We ran DFT-PBE on the 211 MAX phase Nb2AlC (10-10) surface (13.5 Å thick film) and found that its surface energy is 2.8 J/m². When ScBiSb2Te6 (space group #6) is calculated with PBE+D3(BJ), the formation energy is -0.4 eV per atom. When Hf-site vanadium in HfTe2 (space group #164) (substitution level 1/9) is calculated with DFT-PBE (remark: doubtful: it includes the strain energy of another functional's geometry), the substitution energy is 1.7 eV. When the InGa2P3 (010) surface (space group #44) (17.7 Å thick film) is calculated with HSE06@PBE, the calculated band gap is 1.5 eV. When the ordered Hf0.5Zr0.5N (11-20) surface (space group #187) (9.5 Å thick film) is calculated with DFT-PBE, the density of states within about 0.2 eV of the Fermi level is 0.508 states/eV per atom. We ran GFN1-xTB (tight binding) on ordered CuBr0.25Cl0.75 (space group #215) and found that its hole mass (harmonic mean over directions) is 2.302 m_e, its shear modulus (Hill average) is 12.34 GPa, its Young's modulus (Hill average) is 34.54 GPa, its highest zone-centre vibration of the computed cell is 247.7 cm⁻¹, its energy of mixing from CuCl and CuBr in the F-43m structure is -3.304 meV/atom and its Poisson's ratio (Hill average) is 0.399. In the lab, WS2 (P63/mmc) shows a smallest direct gap of 2.0 eV (300 K, A exciton transition energy, exciton binding not added). We ran AM05 on WS2 (space group #194) and found that its calculated smallest direct gap is 1.816 eV. When Cu2CdSn (space group #187) is calculated with DFT-PBE, the volume is 19 Å³ per atom. When a neutral Te vacancy (next to 1 Cd and 3 Zn) in CdZnTe2 (space group P3m1) (36-atom cell, from the pure elements) is calculated with DFT-r2SCAN, the formation energy is 3.2 eV. We ran DFT-PBE on the Ta2TiC3 (10-10) surface (space group #164) (5.4 Å thick film) and found that its mean distance to the nearest neighbour is 2.026 Å, its distance between the film's outermost nuclei is 4.218 Å and its shortest distance between two atoms is 2.005 Å. We ran rev-vdW-DF2 on an atomically thin sheet of Sc2Ge2S5 and found that its electron affinity is 5.3 eV. As measured, CdSe (P63mc) has a formation enthalpy of -144.8 kJ/mol. When cadmoselite (CdSe) is calculated with PET-OMat-S (machine-learned potential), the formation energy is -0.6 eV per atom. When BaPbZr2O6 (space group #38) is calculated with HSE06@PBE, the calculated widest gap near the Fermi level is 5.145 eV and the calculated gap between filled and empty levels is 5.145 eV. When W2ReMoS7Se (space group #6) is calculated with DFT (LDA), the calculated band gap is 0.0 eV. When the ScCdInO4 (11-20) surface (space group #160) (6.8 Å thick film) is calculated with SevenNet-l3i5+D3(BJ) (machine-learned potential), the surface energy is 1.2 J/m². When O-site N (N_O) (site 2 of 8) in ordered Cd0.5Zn0.5O (space group #156) (12.5% N substitution) is calculated with DFT-HSE06 (remark: doubtful), the net spin moment of the cell is 0.362 μB and the largest spin moment on one atom is 0.244 μB. When an atomically thin sheet of MgSiTe3 (space group #160) (1-layer) is calculated with DFT (LDA), the density of states within about 0.2 eV of the Fermi level is 0.426 states/eV per atom. When a neutral O vacancy in GaSc3O6 (space group R-3) (40-atom cell) is calculated with HSEsol, the calculated widest gap near the Fermi level is 3.747 eV and the calculated gap between filled and empty levels is 3.747 eV. We ran DFT-r2SCAN on the (010) surface of HgPb2Sn (space group Cm) (3.4 Å film) (remark: doubtful) and found that its density of states at the Fermi level is 0.379 states/eV per atom. When ordered Cd0.75Zn0.25Te0.5Se0.5 (space group #35) is calculated with Stillinger-Weber (force field), the shear modulus (Hill average) is 25.10 GPa, the Young's modulus (Hill average) is 64.80 GPa, the highest zone-centre vibration of the computed cell is 286.5 cm⁻¹, the energy of mixing from Cd3ZnTe4 and Cd3ZnSe4 in the P-43m structure is 14.93 meV/atom, the Poisson's ratio (Hill average) is 0.290 and the longitudinal speed of sound in a polycrystal is 3.838 km/s. We ran PET-OMAD-S (machine-learned potential) on the TiIrO4 (010) surface (space group #65) (13.0 Å thick film) and found that its surface energy is 0.9 J/m². When the Cr2VTe4 (001) surface (space group #12) (18.4 Å thick film) is calculated with DFT-PBE, the net magnetic moment is 1.3 μB per atom. We ran AM05 on KAgNa2Ti2O6 (space group #5) and found that its formation energy is -2.2 eV per atom. When Rb2MgZnH6 (space group Fm-3m) is calculated with WC (remark: doubtful: it includes the strain energy of another functional's geometry), the energy of mixing from RbMgH3 and RbZnH3 in the Pm-3m structure is 9.383 meV/atom. When the (110) surface of ScVSi4 (space group F222) (8.4 Å film) is calculated with vdW-DF-C09, the density of states within about 0.2 eV of the Fermi level is 0.724 states/eV per atom. We ran PBE+D3(BJ) on an atomically thin sheet of PtPBr (space group #156) (3 monolayers) and found that its cleavage energy is 0.4 J/m². When the (11-20) surface of CdHgTe2 (space group R3m) (7.1 Å film) is calculated with DFT-PBE, the electron affinity is 4.1 eV. We ran PBE+D3(BJ) on an atomically thin sheet of 3R-MoSe2 (1-layer) and found that its cleavage energy is 0.6 J/m². When the (100) surface of KAuS (space group Cmcm) (12.5 Å film) is calculated with HSE06@PBE, the electron affinity is 2.2 eV. When ordered Ba0.5Sr0.5Hf0.25Zr0.75O3 (space group #2) is calculated with DFT-HSE06 (remark: doubtful: it includes the strain energy of another functional's geometry), the energy of mixing from BaSrHf2O6 and BaSrZr2O6 in the Cmcm structure is 0.231 meV/atom. When Zn4GeSiO8 (space group I-4) is calculated with DFT (LDA), the calculated widest gap near the Fermi level is 2.593 eV and the calculated gap between filled and empty levels is 2.593 eV. In the lab, GeSe (Pnma) shows an electron affinity of 4.27 eV (ionisation energy less the band gap). We ran rev-vdW-DF2 on a sheet of α-GeSe (space group Pnma) (3 layers) and found that its electron affinity is 3.8 eV.